First-principles data

According to r2SCAN+rVV10, NaSbCl₂F₄ (P-1) has a theoretical E_g^dir of 3.99 eV.
According to r2SCAN+rVV10, AlN (Fm-3m) has a theoretical E_g^dir of 6.56 eV. Experimentally, AlN (F-43m) has a smallest direct gap of 5.93 eV (film, spectroscopic ellipsometry).
At the HSE06 level, AcNaPo₂ (R-3m) shows a theoretical E_g^dir of 2.29 eV.
According to HSE06, PbCs₂O₂ (P2₁/c) has a theoretical E_g^dir of 3.18 eV.
At the HSE06 level, SnLi₂F₆ (P-31m) shows a theoretical E_g^dir of 7.90 eV.
At the HSE06 level, RaCuN (Cmcm) shows a theoretical E_g^dir of 0.15 eV.
According to HSE06, MgBaSbH (P3m1) has a theoretical E_g^dir of 2.74 eV.
At the HSE06 level, tetragonal LiNH₂ shows a theoretical E_g^dir of 5.08 eV.
At the HSE06 level, ZnSc2S4 (Fd-3m) shows a theoretical E_g^dir of 1.57 eV. Experimentally, it has a band gap of 2.1 eV (powder, 300 K, optical).
At the HSE06 level, CaCs₂F₄ (I4/mmm) shows a theoretical E_g^dir of 8.35 eV.
At the PBEsol level, AcNaS₂ (I4₁/amd) shows a theoretical E_g^dir of 2.65 eV.
According to HSE06, BiPrOSe₂ (P4/nmm) (remark: 4f levels left out) has a theoretical E_g^dir of 0.95 eV.
According to HSE06, GaInBaO₄ (Pnma) has a theoretical E_g^dir of 3.72 eV.
According to HSE06+D3, NbOI2 (C2) has a theoretical E_g^dir of 1.81 eV, a mass density of 5.86 g/cm^3 and an energy above the convex hull of competing phases of -31 meV/atom.
At the r2SCAN level, MgPb₂Ge₂O₇ (P-42₁m) shows a theoretical E_g^dir of 2.88 eV.
At the HSE06 level, Ba2V2O7 (P-1) shows a theoretical E_g^dir of 5.18 eV. Experimentally, it has a band gap of 3.09 eV (powder, UV-visible absorption edge).
According to HSE06+D3, AlCdCl₄ (P-1) has a theoretical E_g^dir of 4.11 eV, a mass density of 2.91 g/cm^3 and an energy above the convex hull of competing phases of 27 meV/atom.
According to HSE06, Ra₂TeSe (R-3m) has a theoretical E_g^dir of 2.86 eV.
According to HSE06, SnSr₃Se₄ (I-43m) has a theoretical E_g^dir of 2.86 eV.
At the HSE06 level, LaRbO₂ (R-3m) shows a theoretical E_g^dir of 4.83 eV.
According to HSE06, Zn₃B₂O₆ (Pnnm) has a theoretical E_g^dir of 4.75 eV.
At the r2SCAN level, double perovskite NbGdBa₂O₆ (I4/m) shows a theoretical E_g^dir of 3.45 eV.
According to HSE06, Tl₃BO₃ (P6₃/m) has a theoretical E_g^dir of 2.27 eV.
According to HSE06, Li3MgTcO6 (C2) has a theoretical E_g^dir of 2.36 eV.